At the DFT-PBE level, a (110) film of MgPd (about 9 Å thick) shows a lattice constant a of 3.184 Å, a lattice constant b of 4.503 Å, a mean distance to the nearest neighbour of 2.718 Å and a height between the outermost atoms of 6.958 Å.

At the DFT-PBEsol level, an arsenic-on-antimony substitution in zinc-blende GaSb (space group F-43m) (1 in 16) shows a lattice constant a of 6.085 Å, a mean distance from the doped site to its 4 nearest neighbours of 2.496 Å and a change in volume per atom of -1.337 %.

At the DFT-PBE level, a sulfur-on-nitrogen substitution in beta-TaNO (space group P21/c) (1 in 8) shows a lattice constant a of 5.093 Å, a lattice constant b of 5.137 Å, a lattice constant c of 5.354 Å, a mean distance from the doped site to its 4 nearest neighbours of 2.363 Å and a change in volume per atom of 5.027 %.

According to DFT-PBEsol, an oxygen-on-phosphorus substitution in orthorhombic ZrRuP (25% O) has a lattice constant a of 6.498 Å, a lattice constant b of 3.778 Å, a lattice constant c of 7.211 Å, a mean distance from the doped site to its 9 nearest neighbours of 2.627 Å and a change in volume per atom of -1.453 %.

According to DFT-PBEsol, a scandium-on-zirconium substitution in rhombohedral ordered Hf0.6Zr0.4N (space group R-3m) (16.7% Sc) has a lattice constant a of 3.191 Å, a lattice constant c of 39.13 Å, a mean distance from the doped site to its 6 nearest neighbours of 2.256 Å and a change in volume per atom of -0.454 %.

At the DFT-PBEsol level, rhombohedral MgZnSn2O6 (space group R3) shows a lattice constant a of 5.294 Å and a lattice constant c of 14.10 Å.

At the DFT-r2SCAN level, kyanite (Al2SiO5) shows a lattice constant a of 5.568 Å, a lattice constant b of 7.123 Å and a lattice constant c of 7.850 Å. Measurements on it find a = 7.126, b = 7.852, c = 5.572 Å (single crystal, single-crystal X-ray diffraction, on the paper's own axes).

At the DFT-PBE level, ilmenite-type ZnGeO3 (space group R-3) shows a lattice constant a of 5.041 Å and a lattice constant c of 14.07 Å. In experiments on it, a = 4.957, c = 13.86 Å (ilmenite type, high-pressure phase).

According to rev-vdW-DF2, rhombohedral SnSb2S2Te2 (space group R3m) has a lattice constant a of 4.168 Å, a lattice constant c of 39.38 Å, a density of 5.731 g/cm³, a mean distance to the nearest neighbour of 2.898 Å and a mean spacing of the layers of 13.13 Å.

At the DFT-r2SCAN level, rhombohedral ScInZr2N4 (space group R3m) shows a lattice constant a of 3.251 Å and a lattice constant c of 31.72 Å.

At the DFT-PBEsol level, cubic K2WCl6 (space group Fm-3m) shows a lattice constant a of 9.677 Å. Experimentally, it has a = 9.88 Å (K2PtCl6 type).

According to DFT-PBEsol, Bi substituting for Nb in WC-type NbN (space group P-6m2) (12.5% Bi) has a lattice constant a of 2.980 Å, a lattice constant c of 2.921 Å, a mean distance from the doped site to its 6 nearest neighbours of 2.424 Å and a change in volume per atom of 5.405 %.

According to DFT-PBE, Ni2GaAl (space group P4/mmm) has a lattice constant a of 4.091 Å and a lattice constant c of 2.928 Å.

According to DFT-PBEsol, rhombohedral MnSe (space group R-3m) has a lattice constant a of 3.753 Å and a lattice constant c of 9.151 Å.

According to DFT-r2SCAN, an arsenic-on-silicon substitution (6-fold site) in trigonal NbReSi (space group P31m) (1 in 9) has a lattice constant a of 6.748 Å, a lattice constant c of 3.434 Å, a mean distance from the doped site to its 6 nearest neighbours of 2.576 Å and a change in volume per atom of 1.368 %.

At the rev-vdW-DF2 level, a lithium-on-zinc substitution in rhombohedral ZnSiPAs (space group R3m) (1 in 7) shows a lattice constant a of 3.835 Å, a lattice constant c of 19.27 Å, a mean distance from the doped site to its 4 nearest neighbours of 2.323 Å and a change in volume per atom of -0.980 %.